Calculated properties

According to PBEsol, a neutral interstitial nitrogen atom in Zr2MnPt9 (space group P4/mmm) (supercell size: 24 atoms) (remark: doubtful: the result may have an error that comes from the set-up or the analysis) has a maximum local spin moment of 3.398 μB.

At the MS-B86bl level, Sr2P (110) (space group Fd-3m) (d_slab = 11.0 Å) shows a density of states within about 0.2 eV of the Fermi energy of 0.339 states/eV per atom.

At the PBEsol level, the (001) surface of Rb2K2OBr2 (space group I4/mmm) (8.6 Å film) shows an ionization potential of 2.62 eV.

At the MS-B86bl level, Hg substituting for Zn in Mg3Sc2Au2Zn (space group P-4m2) (1 in 4) (remark: doubtful: it includes the strain energy of another functional's geometry) shows a substitutional energy of -0.31 eV.

At the HISS level, Mg2SeTe (110) (space group I-42d) (d_slab = 8.8 Å) shows a computed band-gap energy of 3.74 eV.

According to r2SCAN+D3(BJ)-ATM+SOC, In2Al (space group C2/c) has a density of states within about 0.2 eV of the Fermi energy of 0.410 states/eV per atom.

At the PBEsol+U level, a neutral niobium vacancy in Nb2VO6 (space group P42/mnm) (supercell size: 36 atoms) (remark: not the ground state) shows a density of states within about 0.4 eV of the Fermi energy of 0.249 states/eV per atom, a spin polarisation in the vicinity of the Fermi level of 94.11 %, a net spin magnetisation per cell of 6.999 μB and a maximum local spin moment of 1.990 μB.

According to PBEsol, ScCoFeGe2 (space group I-4m2) has a cell volume per atom of 14.5 Å³/atom.

According to r2SCAN+D3(BJ), HfZrV2S8 (space group C2/m) has a unit-cell edge length a of 12.02 Å, a b-axis length of 6.944 Å, a lattice parameter c of 5.726 Å, a mass density of 4.363 g/cm3, a ⟨dNN⟩ of 2.424 Å and an interaxial angle β in the conventional cell of 90.02 degrees.

At the PET-OMat-S (machine-learned potential) level, substitutional indium on the germanium site in kesterite Cu2ZnGeS4 (space group I-4) (1/4 substitution) shows a substitutional energy of -0.35 eV.

At the PBEsol level, CoIn (space group P6/mmm) shows a computed band-gap energy of 0.00 eV.

At the r2SCAN level, the (100) surface of TiTa2W2Mo4 (space group C2/m) (6.4 Å film) shows a ⟨dNN⟩ of 2.613 Å, a slab thickness d between the centres of the outermost atoms of 5.263 Å and a shortest nearest-neighbor distance of 2.510 Å.

At the HSE06 level, Li2Al2SeS3 (space group C2) shows a ΔH_mix relative to LiAlS2 (I-42d) and LiAlSe2 (I-42d) of 3.991 meV atom⁻¹.

According to rVV10, a two-dimensional (2D) nanosheet of PtTeSe4 (space group C2/m) (1 ML) has a ⟨dNN⟩ of 2.627 Å, a thickness t measured between outermost atomic centres of 3.225 Å, a unit-cell edge length a of 3.866 Å and a b-axis length of 6.688 Å.

Experimentally, bulk Sr2SnO4 (Cmce) has an optical gap of 4.6 eV (roughly, at an unstated temperature, by optical absorption). According to r2SCAN+D3(BJ), Sr2SnO4 (110) (space group Cmce) (d_slab = 10.4 Å) has a computed band-gap energy of 2.74 eV.

At the HSE06 level, a neutral copper antisite on the iridium site in Ba2IrCu (space group R3m) (28 atoms per supercell, pure elements as reference) (remark: doubtful: it includes the strain energy of another functional's geometry) shows an energy of formation of 0.08 eV.

According to PBEsol, the neutral tellurium self-interstitial in Y8ZnTe4Se3 (space group R-3m) (supercell size: 32 atoms) has a density of states within about 0.4 eV of the Fermi energy of 0.470 states/eV per atom.

At the PBEsol level, FeIr5In4 (space group P4/mmm) shows a cell volume per atom of 15.9 Å³/atom.

According to r2SCAN, a neutral interstitial hydrogen atom in TaNbMo5P7 (space group P3m1) (42 atoms per supercell, pure elements as reference) has an energy of formation of 0.00 eV.

At the HSE06 level, Ra2AsI (11-20) (space group R-3m) (d_slab = 7.4 Å) shows a ⟨dNN⟩ of 3.334 Å, a slab thickness d between the centres of the outermost atoms of 4.985 Å and a shortest nearest-neighbor distance of 3.138 Å.

According to r2SCAN, YInSnBr6 (space group P312) has a computed maximum gap around the Fermi energy of 3.156 eV and a computed energy of the lowest unoccupied state relative to the highest occupied state of 3.156 eV.

According to r2SCAN, the neutral nitrogen self-interstitial in defect wurtzite HC2N3 (supercell size: 48 atoms) has a net spin magnetisation per cell of 1 μB and a maximum local spin moment of 0.276 μB.

According to r2SCAN, CaSn4Se5 (space group Immm) has a unit-cell edge length a of 4.253 Å, a b-axis length of 6.015 Å and a lattice parameter c of 21.33 Å.

At the HSE06 level, SrMoO4 (001) (space group P21/c) (d_slab = 10.5 Å) shows a surface formation energy of 0.31 J/m².